Simulation summary

[DFT (r2SCAN)] PbGe5 (Imm2): calculated energy band gap = 0.00 eV
[HSE06+D3] γ-nitrogen (N) (remark: doubtful: two programs disagree under rVV10): cell length a = 3.981 angstrom, distance from nitrogen to the closest atom in its first coordination shell = 1.102 angstrom, distance from nitrogen to the furthest atom in its first coordination sphere = 1.102 angstrom
[r2SCAN+D3(BJ)] niobium ditelluride (NbTe₂) (R3m) (remark: without LO-TO splitting): highest optical phonon frequency at Γ = 239 1/cm; vs measured: NbTe2 (monoclinic distorted 1T, C2/m): highest zone-centre phonon = 254.1 cm⁻¹ (Raman spectroscopy)
[BEEF-vdW] CaYSe2 (R-3m): V/N = 25.4 Å3/atom
[DFT (r2SCAN)] Nb₄B₂SnSe (P6̄m2), lattice parameters set to Nb₄B₂SnS values (remark: without LO-TO splitting): highest optical phonon frequency at Γ = 660 1/cm
[DFT (r2SCAN)] Mg3BN3 (P63/m): effective mass of electrons = 0.33 m0
[DFT (r2SCAN)] NiMoO₃ (R3̄), (0001) plane strained biaxially by -1%: magnetization M = 0.20 μ_B/atom
[DFT (PBEsol)] ordered InAs₀.₂Sb₀.₈ (I4̄m2): elastic stiffness coefficient c44 = 27.90 GPa, polycrystalline Poisson's ratio ν (Hill average) = 0.295, empirically estimated Vickers hardness = 3.217 GPa, polycrystalline P-wave velocity = 3.595 km/s, polycrystalline transverse sound velocity = 1.939 km/s, elastic-constant Debye temperature TD = 200.3 K
[DFT (PBEsol)] magnesium hexafluorozirconate (MgZrF₆) (R3̄): lowest optical phonon frequency at Γ (imaginary shown as negative) = 25.82 1/cm
[PET-OMat-S (machine-learned potential)] Sn₂Ge₃SeTe₄ (Imm2) (remark: without LO-TO splitting): highest optical phonon frequency at Γ = 168 1/cm
[hybrid DFT (HSE06)] InGaTeS5 (P1): E_form = -0.38 eV/atom
[HSEsol] cubic perovskite BaNbO₃: density of states within about 0.2 eV of the Fermi energy = 0.175 states/eV per atom